{"compound": "InScTe3", "system": "sheet", "method": "HSEsol", "calculated E_g (direct) [eV]": 1.700}
{"compound": "Y4P2Te3", "space_group": "P-43m", "method": "r2SCAN meta-GGA", "cell volume per atom [Å3/atom]": 37}
{"compound": "hexagonal MgAu₂Al", "space_group": "P6₃/mmc", "system": "uniaxially strained by -3% along [0001]", "method": "DFT (PBE)", "cell parameter a [Å]": 4.441, "lattice parameter c [Å]": 8.454, "ρ_calc [g/cc]": 10.24, "average distance from each atom to its closest neighbor [Å]": 2.707, "shortest Au–neighbor distance in the first coordination shell [Å]": 2.664, "longest center-to-vertex distance in the Au coordination polyhedron [Å]": 2.943}
{"compound": "diamond cubic elemental silicon", "method": "DFT (PBE)", "remark": "without LO-TO splitting", "highest optical phonon frequency at Γ [cm⁻¹]": 503, "lab value": "highest zone-centre phonon 520 cm⁻¹ (diamond cubic, single crystal, micro-Raman)"}
{"compound": "tetragonal InGa₂Sb₃", "space_group": "I4̄m2", "method": "DFT (PBEsol)", "remark": "doubtful", "VRH shear modulus G [GPa]": 21.55, "Young's modulus (Voigt–Reuss–Hill average) [GPa]": 56.25, "elastic stiffness constant C11 [GPa]": 76.43, "elastic stiffness constant C12 [GPa]": 30.93, "elastic stiffness constant C13 [GPa]": 36.74, "elastic stiffness constant C33 [GPa]": 70.99}
{"compound": "GeSiO4", "space_group": "P21", "system": "+3% biaxial strain in the (001) plane, other dimensions held", "method": "HSE06@PBE", "calculated E_gap [eV]": 6.2}
{"compound": "hexagonal cadmium(II) sulfide", "space_group": "P6₃mc", "system": "at a pressure of 12 GPa", "method": "HSEsol", "calculated E_g (direct) [eV]": 2.436, "lab value": "CdS (sphalerite, F-43m) at ambient pressure: band gap 2.42 eV (298 K)"}
{"compound": "rhombohedral ScBiMn₂O₆", "space_group": "R3", "method": "DFT (PBE)", "maximum local spin moment [μB]": 3.470}